Computed values

Al5Co2MnPtCu [Pm] by PET-OMat-S (machine-learned potential) → bulk modulus 135 GPa
As2Ga5P2Sb [I-4m2, no. 119] by PET-OMAD-S (machine-learned potential) → bulk modulus 65 GPa
AlGa2In2N5 [C222, no. 21] by GFN1-xTB (tight binding) → bulk modulus 90 GPa
indium mononitride by revPBE+D3(BJ) → bulk modulus 127 GPa [lab value: bulk modulus = 125 GPa (wurtzite, X-ray diffraction)]
cadmium(II) selenide [P6_3/mmc, no. 194] by PET-MAD-S 1.6 (machine-learned potential) → bulk modulus 52 GPa [lab value: CdSe (wurtzite, P63mc): bulk modulus = 53 GPa]
dibismuth tritelluride [R-3m, no. 166], pressurized to 4.5 GPa by SevenNet-0+D3(BJ) (machine-learned potential) → bulk modulus 69 GPa [lab value: Bi2Te3 (alpha, rhombohedral tetradymite, R-3m) at ambient pressure: bulk modulus = 32.5 GPa]
GeO8SiSn2 [Cmm2, no. 35] by MACE-MPA-0 (machine-learned potential) → bulk modulus 200 GPa
AsCd3P [Cmme, no. 67] by PET-MAD-S 1.6 (machine-learned potential) → bulk modulus 57 GPa